First-principles data

LAK run on Si2Ge3C in #44, at 10 gigapascals (remark: doubtful: the gap is so narrow that the bands may be crossed or inverted) finished: computed minimum direct band gap = 0.708 eV
HISS+SOC run on CuCd2GaSe4 in I-42m finished: computed minimum direct band gap = 1.758 eV
r2SCAN+SOC run on CsZnTlF4 in I4mm, +2% uniaxial strain along [001] finished: computed minimum direct band gap = 4.558 eV
HSE06 run on Ag3PS4 in #31, +1% (100) biaxial strain finished: computed minimum direct band gap = 2.214 eV; vs experiment: unstrained Ag3PS4 (Pmn21): optical gap 2.43 eV (at room temperature, by diffuse reflectance)
HSE06 run on Cu2ZnCl4 in #111, keeping the Cu2ZnBr4 lattice finished: computed minimum direct band gap = 2.963 eV
HISS run on In2GaAs2P in #8 finished: computed minimum direct band gap = 1.241 eV
HSEsol run on ordered In0.8Al0.2P0.2As0.8 in #44, +3% strain applied along the [100] axis finished: computed minimum direct band gap = 0.882 eV, strain energy per atom = 6.472 meV/atom, uniaxial stress σ (positive in tension) = 2.633 GPa
GGA-PBEsol run on tilasite (CaMgAsO4F) finished: computed minimum direct band gap = 4.215 eV
HSE06 run on Ga3GeCN3 in Pm, at 3 GPa finished: computed minimum direct band gap = 3.351 eV
HSE06 run on CaTl2GeSe4 in #121 finished: computed minimum direct band gap = 1.396 eV
GLLB-SC run on NaAlSe2 in C2/c finished: computed minimum direct band gap = 4.982 eV
r²SCAN run on ordered In0.5Ga0.5As0.25P0.75 in #160, at 1 gigapascals finished: computed minimum direct band gap = 0.330 eV